Within r2SCAN meta-GGA, CrRuIrGa in R3m (uniaxial [1-100] strain of +2%) is found to have a lattice constant a of 4.298 Å, a lattice constant c of 10.33 Å, a density of 12.67 g/cm³, a mean distance to the nearest neighbour of 2.582 Å, a shortest distance from Ru to its first shell of neighbours of 2.582 Å and a longest distance from Ru to its first shell of neighbours of 2.643 Å.

Within rev-vdW-DF2, TiMnTe4 in P-3m1 (ε_biax = -1.5% in the (0001) plane) is found to have a lattice constant a of 3.708 Å, a lattice constant c of 12.79 Å, a density of 6.689 g/cm³, a mean distance to the nearest neighbour of 2.702 Å, a shortest distance from Ti to its first shell of neighbours of 2.760 Å and a longest distance from Ti to its first shell of neighbours of 2.760 Å.

CS2 in P4_2/mnm (at p = 3 GPa) was studied in r2SCAN+rVV10, where its lattice constant a equals 4.785 Å, its lattice constant c equals 5.493 Å, its density equals 2.010 g/cm³, its mean distance to the nearest neighbour equals 1.547 Å and its mean distance from the S site to its first shell of neighbours equals 1.547 Å. When CS2 (phase not stated) at ambient pressure is measured, the density is 1.5539 g/cm³ (157.5 K).

Within DFT (PBEsol), VZnGa in P6_3/mmc (at p = 1.5 GPa) is found to have a lattice constant a of 4.174 Å, a lattice constant c of 5.438 Å, a density of 7.530 g/cm³, a mean distance to the nearest neighbour of 2.513 Å, a shortest distance from Zn to its first shell of neighbours of 2.410 Å and a longest distance from Zn to its first shell of neighbours of 2.767 Å.

Y2Co4SiGe in Amm2 (nonmagnetic calculation) was studied in DFT (PBEsol), where its lattice constant a equals 3.804 Å, its lattice constant b equals 3.884 Å, its lattice constant c equals 16.48 Å, its density equals 7.013 g/cm³ and its mean distance to the nearest neighbour equals 2.412 Å.

Within r2SCAN meta-GGA, Ba3ZnSe4 in R-3c (uniaxial [0001] strain of -0.8%) is found to have a lattice constant a of 9.612 Å, a lattice constant c of 19.56 Å, a density of 5.050 g/cm³, a mean distance to the nearest neighbour of 2.854 Å, a shortest distance from Ba to its first shell of neighbours of 3.349 Å and a longest distance from Ba to its first shell of neighbours of 3.402 Å.

Within r2SCAN meta-GGA, Cr8Al in I4/mmm (uniaxial [001] strain of -0.5%) is found to have a lattice constant a of 8.575 Å, a lattice constant c of 2.815 Å, a density of 7.106 g/cm³, a mean distance to the nearest neighbour of 2.403 Å, a shortest distance from Cr to its first shell of neighbours of 2.313 Å and a longest distance from Cr to its first shell of neighbours of 2.990 Å.

Within HSE06 hybrid DFT, BaBi2Al2O7 in R32 (uniaxial [0001] strain of -3%) is found to have a lattice constant a of 5.553 Å, a lattice constant c of 23.53 Å, a density of 5.717 g/cm³, a mean distance to the nearest neighbour of 1.884 Å, a shortest distance from Al to its first shell of neighbours of 1.726 Å and a longest distance from Al to its first shell of neighbours of 1.764 Å.

CoNi4Al5 in P3m1 (at p = 2 GPa) was studied in DFT (PBEsol), where its lattice constant a equals 2.696 Å, its lattice constant c equals 19.56 Å, its density equals 5.782 g/cm³, its mean distance to the nearest neighbour equals 2.410 Å, its shortest distance from Ni to its first shell of neighbours equals 2.392 Å and its longest distance from Ni to its first shell of neighbours equals 2.696 Å.

Mg4WTe3O16 in C2 (ε_biax = -3% in the (001) plane) was studied in HSE06 hybrid DFT, where its lattice constant a equals 9.102 Å, its lattice constant b equals 10.90 Å, its lattice constant c equals 6.677 Å, its density equals 6.072 g/cm³, its mean distance to the nearest neighbour equals 1.888 Å and its shortest distance from Te to its first shell of neighbours equals 1.822 Å.

Within DFT (PBEsol), VAu2 in Cmcm (+3.6% biaxial strain in the (010) plane) is found to have a lattice constant a of 8.720 Å, a lattice constant b of 4.672 Å, a lattice constant c of 4.950 Å, a density of 14.65 g/cm³, a mean distance to the nearest neighbour of 2.728 Å and a shortest distance from Au to its first shell of neighbours of 2.728 Å. Experiment gives VAu2 (Cmcm) a = 8.482, b = 4.81, c = 4.684 Å (diffraction, on the paper's own axes).

Rb2ZrBr5Cl in I4mm was studied in HSE06 hybrid DFT, where its lattice constant a equals 7.696 Å, its lattice constant c equals 10.72 Å, its density equals 3.644 g/cm³ and its mean distance to the nearest neighbour equals 2.852 Å.

Cs2NaNbOF5 in I4mm (uniaxial [110] strain of -0.5%) was studied in r2SCAN meta-GGA, where its lattice constant a equals 6.302 Å, its lattice constant c equals 8.741 Å, its density equals 4.713 g/cm³, its mean distance to the nearest neighbour equals 2.258 Å, its shortest distance from O to its first shell of neighbours equals 1.776 Å and its longest distance from O to its first shell of neighbours equals 1.776 Å.

MnGaGe in P4/nmm (ε_biax = +3.6% in the (001) plane) was studied in DFT (PBEsol), where its lattice constant a equals 4.019 Å, its lattice constant c equals 5.624 Å, its density equals 7.213 g/cm³, its mean distance to the nearest neighbour equals 2.492 Å, its shortest distance from Ge to its first shell of neighbours equals 2.476 Å and its longest distance from Ge to its first shell of neighbours equals 2.844 Å. In the lab, unstrained MnGaGe (Cu2Sb type, P4/nmm) shows a = 3.963, c = 5.895 Å.

Within r2SCAN meta-GGA, LaYRh2In4 in C2/m (at 3 GPa) is found to have a lattice constant a of 10.01 Å, a lattice constant b of 4.435 Å, a lattice constant c of 15.70 Å, a density of 8.510 g/cm³, a mean distance to the nearest neighbour of 2.738 Å and a shortest distance from Rh to its first shell of neighbours of 2.690 Å.

Within r2SCAN meta-GGA, BaCu2SnGe in I4mm (ε_biax = +1.2% in the (001) plane) is found to have a lattice constant a of 4.554 Å, a lattice constant c of 10.71 Å, a density of 6.814 g/cm³, a mean distance to the nearest neighbour of 2.730 Å, a shortest distance from Ba to its first shell of neighbours of 3.414 Å and a longest distance from Ba to its first shell of neighbours of 3.910 Å.

Ge2Sb2Se5 in Cm (uniaxial [100] strain of +1.5%) was studied in r2SCAN meta-GGA, where its lattice constant a equals 12.92 Å and its lattice constant b equals 5.706 Å.

Within r2SCAN meta-GGA, Nb2BiO6 in C2/m is found to have a lattice constant a of 10.02 Å, a lattice constant b of 3.899 Å, a lattice constant c of 7.284 Å, a density of 6.352 g/cm³, a mean distance to the nearest neighbour of 1.963 Å and a β of the conventional cell of 115.6 °.

TiPt8 in I4/mmm (uniaxial [001] strain of +1%) was studied in r2SCAN meta-GGA, where its lattice constant a equals 8.327 Å, its lattice constant c equals 3.954 Å, its density equals 19.48 g/cm³, its mean distance to the nearest neighbour equals 2.721 Å, its shortest distance from Ti to its first shell of neighbours equals 2.737 Å and its longest distance from Ti to its first shell of neighbours equals 2.749 Å. As measured, unstrained TiPt8 (I4/mmm) has a = 8.312, c = 3.897 Å (diffraction).

TiNiPt2AlGa in Pmm2 (Pmm2 order with 0% unlike pairs) was studied in r2SCAN meta-GGA, where its lattice constant a equals 3.871 Å, its lattice constant b equals 3.915 Å, its lattice constant c equals 22.46 Å, its density equals 11.58 g/cm³ and its mean distance to the nearest neighbour equals 2.570 Å.

Ti6Co5Cu in Immm was studied in DFT (PBEsol), where its lattice constant a equals 4.181 Å, its lattice constant b equals 5.905 Å, its lattice constant c equals 12.55 Å, its density equals 6.915 g/cm³ and its mean distance to the nearest neighbour equals 2.539 Å.

AlSb in Cm was studied in DFT (PBEsol), where its lattice constant a equals 13.04 Å, its lattice constant b equals 3.193 Å, its lattice constant c equals 7.445 Å, its density equals 5.087 g/cm³, its mean distance to the nearest neighbour equals 2.747 Å and its β of the conventional cell equals 110.0 °. In experiments on AlSb (cubic, F-43m), the density is 4.26 g/cm³ (298 K).

Within r2SCAN meta-GGA, Co2Ni3Pt3Al4 in Pm (at p = 15 GPa) is found to have a lattice constant a of 5.322 Å, a lattice constant b of 2.751 Å, a lattice constant c of 10.10 Å, a density of 11.40 g/cm³, a mean distance to the nearest neighbour of 2.423 Å and a shortest distance from Pt to its first shell of neighbours of 2.485 Å.

MnFeGe in Pmmn (ε_biax = +1.6% in the (001) plane) was studied in DFT (PBEsol), where its lattice constant a equals 3.179 Å, its lattice constant b equals 3.815 Å, its lattice constant c equals 6.369 Å, its density equals 7.886 g/cm³, its mean distance to the nearest neighbour equals 2.409 Å and its shortest distance from Fe to its first shell of neighbours equals 2.407 Å.

Sr2PtCu in P6_3/mmc (ε_biax = +3% in the (0001) plane) was studied in r2SCAN meta-GGA, where its lattice constant a equals 4.494 Å, its lattice constant c equals 15.38 Å, its density equals 5.355 g/cm³, its mean distance to the nearest neighbour equals 2.897 Å, its shortest distance from Pt to its first shell of neighbours equals 2.595 Å and its longest distance from Pt to its first shell of neighbours equals 2.595 Å.

Within r2SCAN meta-GGA, CaFeIrGe2 in I-4m2 is found to have a lattice constant a of 4.051 Å, a lattice constant c of 10.71 Å, a density of 8.191 g/cm³, a mean distance to the nearest neighbour of 2.594 Å, a shortest distance from Fe to its first shell of neighbours of 2.458 Å and a longest distance from Fe to its first shell of neighbours of 2.458 Å.

C5H6N2O5 in P-1 was studied in r2SCAN+D3(BJ), where its lattice constant a equals 5.803 Å, its lattice constant b equals 6.638 Å, its lattice constant c equals 9.409 Å, its density equals 1.792 g/cm³, its mean distance to the nearest neighbour equals 1.112 Å and its shortest distance from C to its first shell of neighbours equals 1.078 Å. Experimentally, it has a = 5.899, b = 6.929, c = 9.592 Å (single crystal, 298 K, single-crystal X-ray diffraction, on the paper's own axes).

Ge2SnSiO8 in Pmmm was studied in r2SCAN meta-GGA, where its lattice constant a equals 2.916 Å, its lattice constant b equals 6.250 Å, its lattice constant c equals 6.361 Å, its density equals 6.016 g/cm³, its mean distance to the nearest neighbour equals 1.858 Å and its shortest distance from O to its first shell of neighbours equals 1.751 Å.

NiSe2 in C2/m (ε_biax = +3.6% in the (001) plane) was studied in r2SCAN meta-GGA, where its lattice constant a equals 18.95 Å, its lattice constant b equals 3.710 Å, its lattice constant c equals 4.755 Å, its density equals 6.456 g/cm³, its mean distance to the nearest neighbour equals 2.428 Å and its shortest distance from Ni to its first shell of neighbours equals 2.416 Å. In experiments on unstrained NiSe2 (Pa-3), the density is 6.7948 g/cm³ (300 K).

Within r2SCAN meta-GGA, Hf2TaVGe2 in Immm is found to have a lattice constant a of 3.654 Å, a lattice constant b of 3.884 Å, a lattice constant c of 14.58 Å, a density of 11.78 g/cm³ and a mean distance to the nearest neighbour of 2.686 Å.

Within HSE06+D3, C2Br6Zn in P2_1/c (at p = 2 GPa) is found to have a lattice constant a of 5.771 Å, a lattice constant b of 9.022 Å, a lattice constant c of 10.66 Å, a density of 3.995 g/cm³, a mean distance to the nearest neighbour of 1.932 Å and a mean distance from the Br site to its first shell of neighbours of 1.935 Å.

Pt3AuSb8 in R-3 was studied in r2SCAN meta-GGA, where its lattice constant a equals 9.272 Å, its lattice constant c equals 11.37 Å, its density equals 10.34 g/cm³ and its mean distance to the nearest neighbour equals 2.700 Å.